CeCo₃B₂ (P6/mmm, #191) by PBEsol → spin moment of Ce 0.00 μB, spin moment of Co 0.00 μB
1T-stannic sulfide by revPBE+D3 → bulk modulus 44 GPa [experimental value: bulk modulus = 29 GPa (berndtite, single crystal, isothermal, linear P-V fit to 5 GPa, static compression)]
Ce6Si4S17 (P-1) by revPBE → formation energy -1.40 eV per atom
α-samarium metal (R3̄m, #166) by B3LYP (remark: perhaps far from converged in the k-mesh) → Debye temperature 172 K [experimental value: Debye temperature = 147 K (calorimetric)]
pyrite-type ruthenium(IV) sulfide by LDA → formation energy -0.77 eV per atom [experimental value: formation enthalpy = -47 kcal/mol (298 K)]
La₃LuSe₆ (Pnnm, #58) by rVV10 → formation energy -1.99 eV per atom
calcite-type magnesium carbonate by PBEsol → isotropic shear modulus 65.8 GPa, isotropic Young's modulus 165 GPa, isotropic Poisson's ratio 0.253, elastic constant C11 252 GPa, elastic constant C12 74.9 GPa, elastic constant C13 59.1 GPa [experimental value: shear modulus = 68 GPa (Voigt-Reuss-Hill average of ultrasonic constants), Young's modulus = 169.7 GPa (magnesite), Poisson's ratio = 0.247 (magnesite), C11 = 259 GPa (ultrasonic), C12 = 82.9 GPa (Brillouin spectroscopy), C13 = 58.8 GPa (magnesite, 298 K)]
trirutile cobalt(II) antimonate by LAK → volume 11.6 Å³ per atom [experimental value: volume = 11.14 Å³/atom (diffraction)]
L12 Cu₃Au (Pm3̄m, #221) by HSEsol → Debye temperature 283 K [experimental value: Debye temperature = 285 K (calorimetric, ordered)]
GdRh (Pm3̄m, #221) by MACE-MPA-0 (a learned potential that was trained on PBE), at its own relaxed structure and not DFT's → formation energy -0.80 eV per atom [experimental value: formation enthalpy = -144.8 kJ/mol (powder, direct synthesis calorimetry)]
rock-salt YN (Fm-3m) by vdW-DF3-opt2 → volume 14.5 Å³ per atom [experimental value: volume = 14.50 Å³/atom (diffraction)]
schreibersite (triiron phosphide) by PBE0 → spin moment of Fe 3.16 μB [experimental value: ordered moment = 2.12 μB (for Fe, neutron diffraction)]
orthorhombic yttrium(III) fluoride by r2SCAN0 → lattice constant a 6.360 Å, lattice constant b 6.827 Å, lattice constant c 4.349 Å [experimental value: a = 6.353, b = 6.85, c = 4.393 Å (diffraction, on the paper's own axes)]
Li₂In₂SiSe₆ (Cc, #9) by PBE0 → formation energy -0.89 eV per atom
rock-salt EuSe (Fm-3m) by vdW-DF3-opt2 → lattice constant a 6.030 Å [experimental value: a = 6.191 Å]
europous fluoride (Fm3̄m, #225) by B3LYP (remark: of the electrons alone, at long wavelengths) → refractive index 1.55, birefringence 0.000 [experimental value: refractive index = 1.555 (fluorite)]
calcium metavanadate (C2/m, #12) by HSE06 (remark: it relaxed far from the starting structure) → theoretical least direct gap 4.66 eV
MgCr2O4 (Cmcm) by B3LYP → elastic constant C33 366 GPa, elastic constant C44 131 GPa, elastic constant C66 92.3 GPa
Li₃NiCoMnO₆ (C2, #5) by r2SCAN+rVV10 (remark: without LO-TO splitting) → highest zone-center phonon frequency 614 cm⁻¹
half-Heusler yttrium platinum antimonide by PBE+D3 → formation energy -1.21 eV per atom
orthorhombic CaCl2 (Pnnm) by RPBE → formation energy -2.38 eV per atom [experimental value: formation enthalpy = -795.1 kJ/mol (298 K, Kubaschewski thermochemical tables)]
cubic trisilver phosphate by PBE0 → lattice constant a 6.061 Å [experimental value: a = 6.004 Å (diffraction structure determination)]
huntite-type yttrium aluminium borate by r2SCAN+D3 → longitudinal speed of sound 9.39 km/s, transverse speed of sound 4.95 km/s, Debye temperature 784 K [experimental value: Debye temperature = 820 K (calorimetric, approximate, from specific heat at 1.5-25 K)]
half-Heusler TiPtSn (F4̄3m, #216) by r2SCAN → theoretical least direct gap 1.67 eV
Ag₂MoI₄O₁₄ (C2/c, #15) by revTPSS → lattice constant a 12.512 Å, lattice constant b 5.666 Å, lattice constant c 17.452 Å, cell angle β 99.98 degrees
cadmium tetraphosphide (P2₁/c, #14), with r2SCAN cell and atomic positions by QSGW → theoretical least direct gap 1.39 eV [experimental value: band gap = 1.15 eV (monoclinic, polycrystal, thermal gap from electrical measurements, resistivity and Hall constant)]
TlCl (Pm-3m) by r2SCAN+D4 → static dielectric constant 54.3 [experimental value: static permittivity = 31.9 (dielectric measurement at 2 MHz)]
dolomite (calcium magnesium dicarbonate) by RPBE, Reuss's bound, as under hydrostatic pressure → bulk modulus 74 GPa [experimental value: bulk modulus = 94.9 GPa (dolomite, ordered, single crystal, ultrasonic)]
filled skutterudite CeOs₄P₁₂ by r2SCAN, Reuss's bound at 300 K → bulk modulus 181 GPa [experimental value: bulk modulus = 150 GPa (filled skutterudite, LaFe4P12 type, x-ray diffraction)]
α-caesium lead chloride by rev-vdW-DF2 → isotropic shear modulus 10.3 GPa, isotropic Young's modulus 27.2 GPa, isotropic Poisson's ratio 0.315, elastic constant C11 58.0 GPa, elastic constant C12 7.8 GPa, elastic constant C13 7.8 GPa [experimental value: shear modulus = 5.67 GPa (cubic perovskite, 323 K, Hill average of single-crystal constants, pulse ultrasonic elastic constants), Poisson's ratio = 0.373 (cubic perovskite, 323 K, Hill average of single-crystal constants, pulse ultrasonic elastic constants)]
osmium sesquisilicide (Pbcn, #60) by BLYP → theoretical band gap 0.80 eV [experimental value: band gap = 2.3 eV (direct, approximate)]
titanium dodecaberyllide (I4/mmm, #139) by B3LYP → lattice constant a 7.313 Å, lattice constant c 4.125 Å [experimental value: a = 7.36, c = 4.195 Å (ThMn12 type)]